* TaB$_2$ (P6/mmm), same cell size and shape as HfB$_2$: GGA-PBEsol (remark: without LO-TO splitting) highest zone-center phonon 755 cm⁻¹
* rock-salt ZrN (Fm$\bar{3}$m), under 2.5 GPa: GGA-PBEsol (remark: without LO-TO splitting) highest zone-center phonon 511 cm⁻¹
* NaCl-type TiB: GGA-PBEsol (remark: without LO-TO splitting) highest zone-center phonon 538 cm⁻¹
* Cs$_2$PtC$_2$ (P$\bar{3}$m1): GGA-PBE (remark: without LO-TO splitting) highest zone-center phonon 1785 cm⁻¹; vs measured: highest zone-centre phonon 1835 cm⁻¹ (powder, Raman)
* ZrVN$_2$ (R$\bar{3}$m): GGA-PBEsol (remark: without LO-TO splitting) highest zone-center phonon 577 cm⁻¹
* TlLi$_2$Sb (Fm$\bar{3}$m): GGA-PBEsol (remark: without LO-TO splitting) highest zone-center phonon 242 cm⁻¹
* NiAs-type MgS: PET-OMat-S (machine-learned potential) (remark: without LO-TO splitting) highest zone-center phonon 400 cm⁻¹; vs measured: MgS (Fm-3m): highest zone-centre phonon 240 cm⁻¹ (infrared spectroscopy)
* TiWC (P3m1): GGA-PBEsol (remark: without LO-TO splitting) highest zone-center phonon 689 cm⁻¹